DFT results

crystal & symmetry & system & experiment & functional & remark & result \\
\hline
V₂In & I4/mmm, tetragonal & - & - & PET-MAD-S 1.6 (machine-learned potential) & - & Hill-averaged shear modulus G_H 64.52 GPa; VRH Young's modulus 168.1 GPa; single-crystal elastic constant C11 190.0 GPa; single-crystal elastic constant C12 133.3 GPa; single-crystal elastic constant C13 110.1 GPa; single-crystal elastic constant C33 193.8 GPa \\
Ga₂Si₂O₇ & C2/m, monoclinic & on the lattice of Al2Si2O7 & - & rev-vdW-DF2 & - & calculated E_gap 4.2 eV \\
Ge₄Si₃C & Pm, monoclinic & - & - & HSE12 & - & DOS near E_F (about ±0.2 eV) 0.037 states/eV per atom \\
LuHfTaO₆ & P4₂nm, tetragonal & - & - & DFT (r2SCAN) & without LO-TO splitting & highest-frequency Γ mode without LO–TO splitting 828 cm^-1 \\
K₃Ag₃Bi₂ & R3̄m, rhombohedral & - & - & r²SCAN+D3(BJ) & doubtful & static k value 14 \\
Cs2HfSe3 & Cmcm & - & - & DFT-PBEsol & doubtful & hole effective mass (harmonic mean over directions) 0.428 m_0 \\
CuNiGe4 & R-3m & - & - & SevenNet-l3i5 (machine-learned potential) & - & compression modulus 87 GPa \\
Ba₂La₂O₂SeS₂ & C2/m, monoclinic & - & - & DFT-PBEsol & doubtful: two programs disagree under PBEsol & hole effective mass (harmonic mean over directions) 1.825 m_0 \\
Ba4N2HCl & R-3m & - & - & DFT-PBEsol & without LO-TO splitting & highest-frequency Γ mode without LO–TO splitting 724 cm^-1 \\
ZrSnS3Se & P3m1 & - & - & rVV10 & without LO-TO splitting & highest-frequency Γ mode without LO–TO splitting 316 cm^-1 \\
B-V₂O₅ & C2/c, monoclinic & - & V2O5 (Pmmn): volume 12.91 Å³/atom (diffraction) & DFT-PBEsol & - & atomic volume 10 Å³ per atom \\
K2LiP & R3m & - & - & TASK & doubtful & hole effective mass (harmonic mean over directions) 0.932 m_0 \\
Ba₂GaSbO₆ & Fm3̄m, cubic & - & - & PET-OMAD-S (machine-learned potential) & without LO-TO splitting & highest-frequency Γ mode without LO–TO splitting 692 cm^-1 \\
BN & Fmm2 & - & BN (hexagonal (h-BN), P63/mmc): smallest direct gap 6.45 eV (film, doped, 300 K, photocurrent excitation spectroscopy) & B3LYP & - & calculated E_g^dir 6.341 eV \\
CuSiSO₂ & Pmc2₁, orthorhombic & at 4 GPa & - & PBEsol+D3 & doubtful: the run may have ended in a false, metastable or unconverged electronic or spin state & total magnetic moment per atom 0.0 μ_B/atom \\
TiMnPt2 & I4/mmm & - & - & HSE12s & without LO-TO splitting & highest-frequency Γ mode without LO–TO splitting 279 cm^-1 \\
FeGeO₃ & Pmma, orthorhombic & - & FeGeO3 (C2/c): volume 11.36 Å³/atom (diffraction) & r²SCAN+rVV10 & doubtful: two programs disagree under rVV10 & atomic volume 12 Å³ per atom \\
BaIr₂B₂ & Fddd, orthorhombic & - & - & HSE12s & - & calculated E_gap 0.0 eV \\
ZnS & P6₃mc, hexagonal & - & ZnS (phase not stated): refractive index 2.356 (Ag-activated); ZnS (wurtzite, P63mc): size of the birefringence 0.004 (single crystal, at 1400 nm); ZnS (zincblende, F-43m): electronic permittivity 5.35 & DFT-PBEsol & - & lowest zone-center optical phonon frequency (negative if imaginary) 17.61 cm^-1; direction-averaged optical dielectric constant 6.088; n_∞ (orientational average) 2.467; birefringence (n_e − n_o) 0.002 \\
CuAu-ordered CuAlS₂ & - & - & CuAlS2 (I-42d): volume 18.57 Å³/atom (diffraction) & PET-OMAD-S (machine-learned potential) & - & atomic volume 18 Å³ per atom \\
Hf₅Al₂ & C2/m, monoclinic & at 6 GPa & - & SCAN+rVV10 & - & DOS near E_F (about ±0.2 eV) 0.858 states/eV per atom \\
Nb₂GaC & R3̄m, rhombohedral & - & - & vdW-DF2 & - & atomic volume 16 Å³ per atom \\
ordered Cd₀.₅Hg₀.₂₅Zn₀.₂₅S & R3m, rhombohedral & +3% uniaxial strain along [1-100] & - & Stillinger-Weber (force field) & - & lowest zone-center optical phonon frequency (negative if imaginary) 47.64 cm^-1 \\
CaS & P6₃/mmc, hexagonal & +0.5% uniaxial strain along [11-20] & - & DFT-PBEsol & - & E_strain 0.153 meV atom⁻¹; uniaxial normal stress (compression negative) 0.444 GPa \\
Hg2Ge2P3As & C2 & - & - & DFT (r2SCAN) & - & lowest zone-center optical phonon frequency (negative if imaginary) 35.32 cm^-1 \\
Ta2Nb2CN & P-3m1 & on the lattice of Ta2Mo2CN & - & hybrid DFT (HSE06) & - & calculated E_gap 0.0 eV \\
KNaMgTe₂ & I4̄m2, tetragonal & - & - & HSE12 & - & calculated E_gap 2.7 eV \\
GaSe & Fm3̄m, cubic & - & GaSe (phase not stated): band gap 2.05 eV (298 K) & PBEsol+SOC & - & calculated E_gap 0.0 eV \\
RuRh₂Ag & P4/mmm, tetragonal & - & - & DFT (r2SCAN) & - & DOS near E_F (about ±0.2 eV) 0.873 states/eV per atom; mean Fermi velocity ⟨v_F⟩ 4.799 10⁵ m/s; Drude plasma energy ħω_p averaged over directions 6.791 eV; Drude ħω_p (ab-plane component) 7.301 eV; intraband plasma frequency ω_p (E ∥ c) 5.633 eV; direction-averaged ρλ 6.273 10⁻¹⁶ Ω m² \\
VW & Cmme, orthorhombic & - & - & DFT-PBEsol & - & compression modulus 258 GPa \\
V₄CoAg & P4/mmm, tetragonal & on the lattice of Ti4CoAg & - & DFT (r2SCAN) & - & total magnetic moment per atom 0.8 μ_B/atom \\
Ga₂S₂Te & Cc, monoclinic & -3% uniaxial strain along [100] & - & DFT (LDA) & - & atomic volume 24 Å³ per atom \\